InSnO3 (space group P-31m) by TASK → calculated band gap 2.63 eV
MgZnGe2As4 (space group I-4) by an optimally tuned hybrid with spin-orbit coupling → calculated band gap 1.17 eV
ordered Hf0.5Ti0.5O2 (space group P-1) by hybrid DFT (HSE06) → calculated band gap 4.96 eV; vs lab value: Hf0.5Ti0.5O2 (orthorhombic, Pbcn): optical gap 3.42 eV (film, as deposited, indirect allowed transition, XPS Hf:Ti 0.48:0.52, optical absorption)
intermetallic PrCuCd (space group P-62m) by DFT (r2SCAN) (remark: 4f levels left out) → calculated band gap 0.00 eV
tribarium silicate (space group I4/mcm) by DD-r²SCANH with spin-orbit coupling → calculated band gap 6.25 eV
barium silver tin selenide BaAg2SnSe4 (space group Ama2) by DFT (r2SCAN) → calculated band gap 1.01 eV; vs lab value: BaAg2SnSe4 (I222): band gap 1.42 eV (298 K, diffuse reflectance)
tetragonal tungsten bronze Sr3Nb5O15 by DFT (r2SCAN) → calculated band gap 0.00 eV
AgCuZnSiTe4 (space group I-4), without spin polarization by hybrid DFT (HSE06) → calculated band gap 1.46 eV
lithium barium tin telluride Li2BaSnTe4 (space group I-42m) by hybrid DFT (HSE06) → calculated band gap 1.27 eV
lanthanum copper oxysulfide (space group P4/nmm) by HSE06+D3 → calculated band gap 2.88 eV; vs lab value: band gap 3.14 eV (tetragonal, direct)
Zn2Sn2AsP3 (space group C2) by hybrid DFT (HSE06) → calculated band gap 1.40 eV
NbICl3 (space group Immm) by r²SCAN+rVV10 → calculated band gap 1.22 eV